| Compound | Space group | Case | Functional | Remark | Result | lab value |
|---|---|---|---|---|---|---|
| GePb3C3Sn | Pm | +2% biaxial (100) strain at constant perpendicular cell length | RPBE | - | average DOS within approximately ±0.2 eV of the Fermi level 0.183 states/eV per atom | - |
| NiCo3Si8 | C2/m | (001)-plane biaxial strain: +0.5% | PBE | - | V/N 13 A^3/atom | - |
| ZnTi4SiC2 | P-6m2 | - | r²SCAN | - | V/N 13 A^3/atom | - |
| Co3GeSi2 | Cmmm | (010)-plane biaxial strain: -2% | PBEsol | - | V/N 11 A^3/atom | - |
| antimonselite (Sb2Se3) | - | (100)-plane biaxial strain: +2% | r2SCAN+D3(BJ) | - | electron effective mass 0.34 m_e | unstrained Sb2Se3 (Pnma): electron mass = 2.2 m_e |
| SnZrBa2O6 | P4/mmm | +2% [110] uniaxial strain | revTPSS | - | computed min. direct gap 3.718 eV | unstrained BaZr0.5Sn0.5O3 (alloy, Pm-3m): band gap = 4.2 eV (UV-vis diffuse reflectance at room temperature) |
| WHfO4 | Pc | - | PBE | - | distance from hafnium to the closest atom in its first coordination shell 2.038 Å; longest Hf bond length in the first coordination shell 2.562 Å | - |
| SnMo3S8 | Imm2 | - | optB86b-vdW | - | average DOS within approximately ±0.4 eV of the Fermi level 0.223 states/eV per atom | - |
| AlInScN3 | P3m1 | - | PBEsol | - | elastic modulus C33 438.9 GPa; elastic modulus C44 112.3 GPa; Poisson's ratio (Voigt–Reuss–Hill average) 0.251; isotropic aggregate VP 8.042 km s⁻¹; speed of sound (shear waves, polycrystal) 4.637 km s⁻¹; Debye characteristic temperature from elastic data 695.4 K | - |
| Co3Sr4F14 | P-62m | - | r²SCAN | - | net magnetic moment μ 0.4 μ_B/atom | - |
| Ti2NiMgO6 | R3 | - | rigid-ion Morse (force field) | without LO-TO splitting | highest-frequency Γ mode without LO–TO splitting 799 cm⁻¹ | - |
| Ga3Sc2YN6 | Cm | keeping the YSc2In3N6 lattice | PBEsol | - | harmonic mean of the directional hole effective masses 0.639 m_e | - |
| Fe2CTe | Pmc21 | - | SCAN | - | average DOS within approximately ±0.2 eV of the Fermi level 0.383 states/eV per atom; electron spin polarization in an energy window around EF -2.08 %; highest spin moment of any atom 1.111 μ_B | - |
| SnRuSr2O6 | C2/m | +1% [100] uniaxial strain | SevenNet-l3i5 (machine-learned potential) | - | V/N 13 A^3/atom | - |
| L12 Ni3Mn | Pm-3m | - | TPSS | - | formation energy per atom -0.1 eV atom⁻¹ | - |
| RuTiSr2O6 | P4/mmm | under uniaxial strain of +3% in the [100] direction, other dimensions fixed | PBEsol | - | average DOS within approximately ±0.2 eV of the Fermi level 0.371 states/eV per atom | - |